Computed values

PBE+D3 run on In3GaO6 in R3, Sn_In (site 2 of 3), 1/12 substitution (remark: doubtful: it includes the strain energy of another functional's geometry) finished: substitution energy = 0.69 eV
DFT-r2SCAN run on Ru2CoSn (1 1 0) surface in Fm-3m, d_slab = 4.3 Å finished: DOS near E_F (about ±0.2 eV) = 0.915 states/eV per atom, spin polarization ratio near the Fermi energy = -28.99 %, largest single-site spin moment (m_max) = 2.223 μ_B
PW91 run on rock-salt InN (remark: doubtful) finished: polycrystalline shear modulus in the Voigt-Reuss-Hill approximation = 94.00 GPa, E_VRH = 236.4 GPa, elastic tensor component C11 = 252.6 GPa, elastic tensor component C12 = 117.4 GPa, elastic tensor component C44 = 117.2 GPa, Voigt-Reuss-Hill Poisson ratio ν_VRH = 0.258
WC run on Ni3Sn-type LaAl3 (0001) surface in P63/mmc, d_slab = 9.2 Å finished: computed bandgap energy = 0.00 eV
SevenNet-l3i5 (machine-learned potential) run on ZrTa5C6 in P-3m1, V_Ta^{×} (site 1 of 3), supercell size: 48 atoms, reference: pure elements finished: formation enthalpy = 4.96 eV
RPBE+D3+SOC run on GaAlP2 (11-20) surface in R3m, d_slab = 7.7 Å finished: CBM depth below vacuum = 4.18 eV
DFT-PBEsol run on delta-NbNi3 finished: unit-cell edge length a = 4.195 angstrom, length of lattice vector b = 5.048 angstrom, lattice constant c = 4.496 angstrom [experimental value: a = 4.25, b = 5.11, c = 4.54 Å (diffraction, on the paper's own axes)]
DFT-PBEsol run on TaW6 in C2/m (remark: without LO-TO splitting) finished: top zone-centre optical mode = 217 cm⁻¹
DFT-PBEsol run on Hf2ZrSeS5, Hf_Zr^{×} in a sheet, 36 atoms per supercell finished: CBM depth below vacuum = 5.22 eV
DFT-PBEsol run on CaC2 (0 0 1) surface in I4/mmm, d_slab = 12.7 Å finished: valence band maximum below the vacuum level = 5.99 eV
DFT-HSE06 run on SnCSi (11-20) surface in P3m1, d_slab = 7.3 Å (remark: doubtful: the step to a band edge, which was taken from another method's bands, may not hold here) finished: CBM depth below vacuum = 4.35 eV
DFT-PBEsol run on Ge3Sb6Se2STe9, free-standing 2D crystal finished: formation enthalpy = -0.12 eV per atom
PET-OMAD-S (machine-learned potential) run on β-Sn3N4 finished: minimum optical phonon frequency ω_min at the Γ point (imaginary modes negative) = -267.3 cm⁻¹
PET-OMat-S (machine-learned potential) run on Ba2SiGe3 in C2221 finished: polycrystalline shear modulus in the Voigt-Reuss-Hill approximation = 19.49 GPa, E_VRH = 50.09 GPa, maximum phonon frequency at Γ (simulation cell) = 311.4 cm⁻¹, enthalpy of mixing ΔH_mix from the I41/amd end members BaGe2 and BaSi2 = 1.967 meV atom⁻¹
DFT-PBEsol run on MgNiO2 (11-20) surface in R-3m, d_slab = 4.5 Å finished: surface energy per unit area = 1.84 J/m2
DFT-PBEsol run on Ac3In in P63/mmc, neutral In vacancy, 24-atom cell, Ac-rich finished: formation enthalpy = 1.98 eV